First-principles data

4H-SiC (P63mc) (+1.2% biaxial strain in the (0001) plane) was studied in LDA (VWN), where its calculated bandgap energy equals 2.2 eV. As measured, unstrained SiC (4H, P63mc) has a band gap of 3.26 eV (300 K). Within LDA, ferroelectric TaLiO3 (+0.75% biaxial strain in the (0001) plane) is found to have a calculated bandgap energy of 3.7 eV. Measurements on unstrained TaLiO3 (R3c) find a band gap of 4.7 eV. ZrSe3 (P21/m) (-1% uniaxial strain along [010]) was studied in RPBE, where its calculated bandgap energy equals 0.4 eV. In experiments on unstrained ZrSe3 (P21/m), the band gap is 1.1 eV (single crystal, 295 K, optical absorption). Pd2KAs2 (P4/mmm) was studied in PBE+U, where its calculated bandgap energy equals 0.0 eV. Within HSE06+D3(BJ), TaScO4 (Pnc2) (-1.6% uniaxial strain along [001]) is found to have a calculated bandgap energy of 5.2 eV. Within PBEsol, InAlCdTe4 (I-4) is found to have a calculated bandgap energy of 1.2 eV. TiZrSe4 (P-4m2) was studied in PBE (remark: doubtful: the gap is so narrow that the bands may be crossed or inverted), where its calculated bandgap energy equals 0.0 eV. nitratine (NaNO3) (R-3c) (+0.75% biaxial strain in the (0001) plane) was studied in HSE06@PBE, where its calculated bandgap energy equals 5.2 eV. Be2SeSO2 (R3m) was studied in r2SCAN, where its calculated bandgap energy equals 0.0 eV. Within HSE06, Ga2In2As3P (P3m1) is found to have a calculated bandgap energy of 0.9 eV. Sc2In2AlN5 (Imm2) was studied in LDA, where its calculated bandgap energy equals 1.3 eV. Within GW (G0W0@PBE), rock salt AgCl (+0.8% uniaxial strain along [001]) is found to have a calculated bandgap energy of 2.4 eV. Experimentally, unstrained AgCl (rock-salt, Fm-3m) has a band gap of 3.2 eV (300 K, indirect). Within WC, SnZn4SiO8 (F-43m) (+1.2% shear strain between [110] and [001]) is found to have a calculated bandgap energy of 1.5 eV. InSc3N4 (C2/m) (C2/m order with 38% unlike pairs) was studied in PBEsol, where its calculated bandgap energy equals 0.8 eV. carobbiite (KF) was studied in GW (G0W0@PBEsol), where its calculated bandgap energy equals 9.5 eV. Measurements on it find a band gap of 10.8 eV (rock salt, mostly low-temperature values). Within PBE, PbSiGe2 (P3m1) (-2.4% uniaxial strain along [1-100]) is found to have a calculated bandgap energy of 0.0 eV. Sn3As4 (P-43m) was studied in PBE0, where its calculated bandgap energy equals 1.7 eV. Within HSE06@PBE, SrS (Fm-3m) (on the lattice of SrSe) is found to have a calculated bandgap energy of 3.7 eV. Measurements on unstrained SrS (rock salt, Fm-3m) find a band gap of 4.3 eV (indirect). InScBN3 (P3m1) was studied in GW (G0W0@PBEsol), where its calculated bandgap energy equals 1.9 eV. Within HSE03, SiGe (R-3m) (+2% uniaxial strain along [11-20], other dimensions held) is found to have a calculated bandgap energy of 0.8 eV. In the lab, Si0.5Ge0.5 (alloy, amorphous) shows an optical gap of 1.45 eV (film, hydrogenated a-Si,Ge:H, about 50 at.% Ge, glow discharge, Tauc plot). Within B3LYP, Bi8Te9 (R-3m) (-1% biaxial strain in the (0001) plane) (remark: doubtful) is found to have a calculated bandgap energy of 0.3 eV. Within PBEsol, VCo2Ge (Fm-3m) (at 12 GPa) is found to have a calculated bandgap energy of 0.0 eV. BaSeO4 (F-43m) was studied in revTPSS, where its calculated bandgap energy equals 3.8 eV. Ru2HfSrGe2 (Pmn21) was studied in AM05, where its calculated bandgap energy equals 0.0 eV. CrNbCN (R3m) (on the lattice of TiNbCN) was studied in PBE, where its calculated bandgap energy equals 0.0 eV. Within LDA, Fe4NaKAs4 (Cmmm) (spins ferromagnetic) is found to have a calculated bandgap energy of 0.0 eV. CsCl-type AlSc (+2.4% biaxial strain in the (001) plane, other dimensions held) was studied in PBE, where its calculated bandgap energy equals 0.0 eV. hexagonal MoTe2 (-0.75% biaxial strain in the (0001) plane) was studied in HSE06@PBE, where its calculated bandgap energy equals 1.1 eV. In the lab, unstrained MoTe2 (2H hexagonal, P63/mmc) shows a band gap of 0.83 eV. Within PBEsol, ZnCdMg2O4 (Pm) is found to have a calculated bandgap energy of 1.1 eV. rutile WO2 (+1.2% biaxial strain in the (001) plane) was studied in PBEsol, where its calculated bandgap energy equals 0.0 eV. Within PBE, Sn2GePb5 (Pmm2) (+1% biaxial strain in the (001) plane) is found to have a calculated bandgap energy of 0.0 eV. Within HSE06, kesterite SnZnCu2S4 is found to have a calculated bandgap energy of 1.3 eV.